Computed values

Formula & Space group & Case & Method & Remark & Result & experiment \\
\hline
SrLaNSe & Pca2$_{1}$, No. 29 & - & SOGGA & doubtful: it includes the strain energy of another functional's geometry & E$_{form}$ -1.56 eV per atom & - \\
(0 0 1)-oriented Mg$_{6}$Pt$_{5}$Ag surface & P2/m, No. 10 & 13.7 Å thick film & r2SCAN+D3(BJ) & - & electron work function 4.23 eV & - \\
V2Fe4Ni5Pt & I4mm & - & GGA-PBEsol & - & mean density of states in a window of roughly ±0.4 eV centred on E$_{F}$ 0.885 states/eV per atom; spin polarization near the Fermi level -14.82 %; maximum local spin moment 2.538 μB; excess enthalpy over a mechanical mixture of P4/mmm VFe$_{2}$Pt$_{3}$ and P4/mmm VFe$_{2}$Ni$_{3}$ -6.506 meV/atom & - \\
ScAgSe2 & P212121 & (100) surface, 9.9 Å film & r²SCAN & - & specific surface energy 0.56 J/m2 & - \\
Li4Tl2Al2SeS7 & P1 & - & SevenNet-0 (machine-learned potential) & - & E$_{form}$ -0.94 eV per atom & - \\
(0 1 0)-oriented SrAgCrTe$_{3}$ surface & P2$_{1}$/m, No. 11 & 4.2 Å thick film & r²SCAN & - & maximum local spin moment 3.419 μB & - \\
Hf4MoWPb2 & P4/mmm & - & MN15-L & - & mean density of states in a window of roughly ±0.4 eV centred on E$_{F}$ 0.476 states/eV per atom & - \\
Ga$_{3}$Al$_{3}$AsSb$_{5}$ & Pm, No. 6 & point defect Zn$_\text{Ga}$ (site 1 of 3), site fraction 1/6 & LDA & doubtful: it includes the strain energy of another functional's geometry & ΔE$_{sub}$ 0.65 eV & - \\
chalcopyrite cadmium tin arsenide & - & point defect Te$_\text{Cd}$, site fraction 1/8 & HSE & - & computed largest gap near E$_{F}$ 0.245 eV; computed highest occupied to lowest unoccupied eigenvalue gap 0.245 eV & undoped CdSnAs2 (I-42d): band gap 0.26 eV \\
Na$_{3}$CrO$_{4}$ & - & (100)-oriented slab, ~10 Å thick, indexed on the ordered crystal's axes, outermost O replaced by S & GGA-PBEsol & - & magnetic moment per atom 0.12 μ_B/atom & - \\
cobalt phosphosulfide (CoPS) & Pmn2$_{1}$, No. 31 & (0 1 0)-oriented surface, 17.5 Å thick film & GGA-PBEsol & - & electron work function 5.10 eV & - \\
V$_{6}$PdSb & Pm$\bar{3}$, No. 200 & - & GGA-PBEsol & - & mean density of states in a window of roughly ±0.4 eV centred on E$_{F}$ 1.339 states/eV per atom; spin polarization near the Fermi level -0.24 %; maximum local spin moment 0.115 μB & - \\
(1 1 0)-oriented CrGeO$_{4}$ surface & I4$_{1}$md, No. 109 & 8.8 Å thick film & HSE & - & ionization energy 8.50 eV & - \\
Hf$_{2}$Ge & I4/mcm, No. 140 & point defect Si$_\text{Ge}$, site fraction 1/8 & GGA-PBEsol & - & mean density of states in a window of roughly ±0.4 eV centred on E$_{F}$ 0.448 states/eV per atom & - \\
Hf$_{2}$PtS$_{4}$Se$_{2}$ & P3m1, No. 156 & neutral point defect V$_\text{S}$ (site 4 of 4), 36 atoms per supercell & optB88-vdW & doubtful: the moment doesn't fit the electron count, so bands are partly filled on this k-mesh & computed highest occupied to lowest unoccupied eigenvalue gap 0.000 eV & - \\
(11$\bar{2}$0)-oriented Y$_{2}$SnN surface & R$\bar{3}$m, No. 166 & 3.5 Å thick film & mBEEF & doubtful: it includes the strain energy of another functional's geometry & specific surface energy 0.82 J/m2 & - \\
ordered Mg$_{0.1}$Cd$_{0.1}$Zn$_{0.8}$Te & P1, No. 1 & neutral point defect Zn$_\text{Te}$ (site 8 of 10), 40 atoms per supercell, pure elements as reference & r²SCAN & doubtful & E$_{f}$ 3.63 eV & - \\
TaPd2Zn & P4/mmm & (110) surface, 8.0 Å film & PET-OMat-S (machine-learned potential) & - & specific surface energy 1.80 J/m2 & - \\
TiTaNiAu & P4mm, No. 99 & point defect Cu$_\text{Ni}$, site fraction 1/8 & SOGGA11 & - & mean density of states in a window of roughly ±0.4 eV centred on E$_{F}$ 0.542 states/eV per atom & - \\
Na$_{5}$NpO$_{6}$ & C2/m, No. 12 & neutral point defect Np$_\text{Na}$ (site 2 of 3), 36 atoms per supercell, pure elements as reference & GGA-PBEsol & - & E$_{f}$ -3.77 eV & - \\
(1 1 0)-oriented MnPt$_{4}$Ni$_{5}$ surface & P4/m, No. 83 & 8.4 Å thick film & vdW-DF-cx & doubtful: it includes the strain energy of another functional's geometry & specific surface energy 3.12 J/m2 & - \\
LiBa2PtO6 & Fm-3m & Pd substituting for Pt, 1 in 4 & vdW-DF3-opt1 & - & ΔE$_{sub}$ 1.81 eV & - \\
L12 VPd$_{3}$ & - & point defect Lu$_\text{V}$, site fraction 1/8 & HSEsol & - & mean density of states in a window of roughly ±0.4 eV centred on E$_{F}$ 0.459 states/eV per atom; spin polarization near the Fermi level 44.01 %; total magnetization of the cell 11.07 μB; maximum local spin moment 1.920 μB & - \\
LaRhNiSnAs & P4/nmm & neutral As vacancy, 30-atom cell & r²SCAN & - & mean density of states in a window of roughly ±0.4 eV centred on E$_{F}$ 0.638 states/eV per atom & - \\
Cd$_{2}$ZnSSe$_{2}$ & P3m1, No. 156 & neutral point defect H$_\text{i}$, 36 atoms per supercell, pure elements as reference & PBEsol+D3(BJ) & doubtful: it includes the strain energy of another functional's geometry & E$_{f}$ 1.83 eV & - \\
NiCu7 & P2/m & neutral Cu vacancy (site 4 of 5), 32-atom cell & r²SCAN & - & mean density of states in a window of roughly ±0.4 eV centred on E$_{F}$ 0.448 states/eV per atom & - \\
A15 iron & - & neutral point defect V$_\text{Fe}$ (12-fold site), 32 atoms per supercell, pure elements as reference & MEAM (force field) & - & E$_{f}$ 1.88 eV & - \\
TiSnSe4 & P-3m1 & Sb substituting for Ti, 1 in 6 & rVV10 & - & ΔE$_{sub}$ 2.56 eV & - \\
HgSnBi2 & Fm-3m & - & r²SCAN & - & lattice parameter a 7.724 Å; ρ 10.62 g/cm3; mean NN distance 3.345 Å; shortest interatomic distance 3.345 Å & - \\
Hf4C2SbAs & P-6m2 & Zr substituting for Hf (site 1 of 2), 1 in 16 & r²SCAN & - & ΔE$_{sub}$ -0.08 eV & - \\
(1 0 0)-oriented RbNaO surface & P4/nmm, No. 129 & 10.1 Å thick film & BLYP+D3(BJ) & - & ionization energy 1.83 eV & - \\
Rb2PdBr4Cl2 & I4/mmm & (101) surface, 17.6 Å film & GGA-PBEsol & - & conduction band minimum below the vacuum level 5.50 eV & - \\